Simulation summary

Co3Rh [No. 65] by DFT-PBE => atomic volume 12 A^3/atom
Hg3SSeTe [No. 156] by Stillinger-Weber (force field) => atomic volume 29 A^3/atom
rock-salt PbTe [Fm-3m] by LAK => atomic volume 38 A^3/atom [measured: volume = 33.36 Å³/atom (120 K, diffraction)]
SrCaAl2O6 [P4/mmm] by PET-OMat-S (machine-learned potential) => atomic volume 11 A^3/atom